NaMnZr2F11 (C2/m): theory against experiment

Volume
- calculated, PBE+U: 15.29 Å³/atom
- calculated, r²SCAN+U: 14.74 Å³/atom
- calculated, DFT (PBE): 15.24 Å³/atom
- measured: 14.37 Å³/atom (293 K, diffraction)